First-principles data

Al₂AsSb [P-4m2], P = 1 GPa | DFT (PBEsol) | V/N: 26 Å3/atom
alpha-Sn [Fd-3m], -1% biaxial strain in the (001) plane | DFT (r2SCAN) | V/N: 35 Å3/atom; vs experiment: unstrained Sn (Fd-3m): volume 34.19 Å³/atom (diffraction)
Zn4Se3O [P-43m] | DFT (PBEsol) | isotropic aggregate VS: 2.290 km/s | elastic-constant Debye temperature TD: 285.0 K
AgAu₂ [I4/mcm] | DFT (PBE) | ΔHf: 0.2 eV/atom
alpha-nickel(II) sulfide [P6₃/mmc], P = 15 GPa | DFT (r2SCAN) | basal-plane ρe-ph at 300 K: 42.16 uOhm cm | phonon resistivity ρph parallel to c at T = 300 K: 21.67 uOhm cm | conduction-electron mean free path at 300 K: 3.867 nm
rock-salt YS [Fm-3m] | AM05 | V/N: 20 Å3/atom; vs experiment: volume 20.65 Å³/atom (diffraction)
TaW₂ [I4/mmm] | DFT (PBEsol) | DOS within ~0.2 eV of EF: 0.376 states/eV per atom | mean Fermi speed: 8.326 10⁵ m/s | ħω_p (directional average): 6.916 eV | basal-plane Drude plasma energy ħω_p: 7.101 eV | unscreened plasma frequency along c: 6.530 eV | ⟨ρλ⟩ (orientational average): 9.643 10⁻¹⁶ Ω m²
Sr₆SnPbO₂ [Fm-3m] | DFT (PBEsol) | G_VRH: 38.46 GPa | polycrystalline Young's modulus (Hill): 90.92 GPa | frequency of the highest optical mode at Γ in the computed cell: 321.3 cm⁻¹ | energy of mixing ΔE_mix (reference states: Sr₃PbO and Sr₃SnO, both in space group Pm-3m): 0.263 meV/atom | ν_VRH: 0.182 | polycrystalline P-wave velocity: 4.244 km/s
PbMg₂N₂ [P-3m1], at the lattice parameters of CaMg₂N₂ | DFT (r2SCAN) | frequency of the lowest Γ-point optical mode (negative values denote imaginary frequencies): 90.56 cm⁻¹
InB₃N₄ [P-43m] | PET-OMAD-S (machine-learned potential) (remark: without LO-TO splitting) | highest Γ-point phonon frequency: 994 cm⁻¹
AlBN₂ [Cm] | PET-OMAD-S (machine-learned potential) | G_VRH: 164.8 GPa | polycrystalline Young's modulus (Hill): 406.9 GPa | frequency of the highest optical mode at Γ in the computed cell: 990.7 cm⁻¹ | energy of mixing ΔE_mix (reference states: AlN and BN, both in space group P63mc): 332.2 meV/atom | ν_VRH: 0.234 | empirical-model Hv: 24.89 GPa
ZrHf₃N₄ [Pm-3m] | PET-OMAD-S (machine-learned potential) | G_VRH: 154.4 GPa | polycrystalline Young's modulus (Hill): 387.4 GPa | elastic modulus C11: 575.9 GPa | elastic modulus C12: 106.7 GPa | elastic modulus C44: 116.0 GPa | ν_VRH: 0.255
GeSiC₂ [P-4m2], [001] axis strained uniaxially by +0.5% | DFT (PBEsol) | V/N: 11 Å3/atom
Zn₂SSe [P3m1], -0.5% biaxial strain parallel to (0001) | HSE06@PBE | calculated minimum direct energy gap: 2.645 eV
K₄BrF₃ [Pm-3m] | DFT (PBEsol) | ΔHf: -2.3 eV/atom
rock-salt RbI [Fm-3m] | DFT-LDA | calculated minimum direct energy gap: 3.743 eV; vs experiment: band gap 6.1 eV (rocksalt)
TiSiC2 [R3m] | PBE0 | calculated minimum direct energy gap: 2.924 eV
AlB2-type molybdenum diboride | DFT (PBEsol) | basal-plane resistivity scaling figure of merit (ρ0λ): 5.569 10⁻¹⁶ Ω m² | out-of-plane (c-axis) ρλ product: 4.490 10⁻¹⁶ Ω m²
ScAgSn [F-43m] | DFT (PBEsol) | V/N: 22 Å3/atom; vs experiment: ScAgSn (P-62m): volume 20.94 Å³/atom (293 K, diffraction)
B2 ScRu [Pm-3m], +0.5% biaxial strain in the (001) plane | DFT (r2SCAN) | DOS within ~0.2 eV of EF: 0.802 states/eV per atom | mean Fermi speed: 5.842 10⁵ m/s | ħω_p (directional average): 7.549 eV | basal-plane Drude plasma energy ħω_p: 7.526 eV | unscreened plasma frequency along c: 7.595 eV | ⟨ρλ⟩ (orientational average): 6.561 10⁻¹⁶ Ω m²
NaNCO [R3m], +1% biaxial strain parallel to (0001) | GLLB-SC | hole effective mass (harmonic mean over directions): 2.251 m₀
ZnAl2S4 [Fd-3m] | PBEsol+D3 | conduction-band effective mass: 0.41 m₀
LiBPbO₄ [I-4] | PET-OMat-S (machine-learned potential) | incompressibility: 71 GPa
antifluorite potassium selenide | DFT (PBE) | V/N: 39 Å3/atom; vs experiment: volume 37.69 Å³/atom (diffraction)
CuZn2O3 [I4/mmm] | PBEsol+D3(BJ) | net magnetic moment μ: 0.0 Bohr magnetons per atom
B8P7N [P3m1] | DFT (PBEsol) (remark: doubtful) | direction-averaged optical dielectric constant: 9.243 | mean phonon thermal conductivity κph at a temperature of 300 K: 182.8 W m-1 K-1 | κph(300 K) perpendicular to the c axis: 191.6 W m-1 K-1 | c-axis lattice thermal conductivity at 300 K: 165.3 W m-1 K-1 | directionally averaged lattice thermal conductivity at 300 K without isotope scattering: 193.0 W m-1 K-1 | long-wavelength refractive index n∞ averaged over polarisation directions: 3.040
ilmenite cadmium metastannate | DFT (PBEsol) (remark: without LO-TO splitting) | highest Γ-point phonon frequency: 596 cm⁻¹
TiCu [Pmma] | SevenNet-0 (machine-learned potential) (remark: doubtful: it relaxed to a cell whose proportions differ from the given one's by over 8%) | frequency of the lowest Γ-point optical mode (negative values denote imaginary frequencies): 70.68 cm⁻¹
zinc-blende ZnO, P = 6 GPa | DFT-LDA | calculated minimum direct energy gap: 0.659 eV; vs experiment: ZnO (zinc blende, F-43m) at ambient pressure: band gap 3.27 eV
Ge₃Si [P-4m2], [001] axis strained uniaxially by +3% | hybrid DFT (HSE06) | calculated minimum direct energy gap: 1.315 eV
IrPt₃ [Pm-3m] | PET-OMAD-S (machine-learned potential) | G_VRH: 99.65 GPa | polycrystalline Young's modulus (Hill): 268.7 GPa | frequency of the highest optical mode at Γ in the computed cell: 197.1 cm⁻¹ | enthalpy of mixing ΔH_mix with respect to pure Fm-3m platinum and Fm-3m iridium: 63.29 meV/atom | ν_VRH: 0.348 | polycrystalline P-wave velocity: 4.426 km/s
ε-zirconium dihydride [I4/mmm], P = 5 GPa | DFT (r2SCAN) | V/N: 9 Å3/atom; vs experiment: ZrH2 (I4/mmm) at ambient pressure: volume 9.09 Å³/atom (diffraction)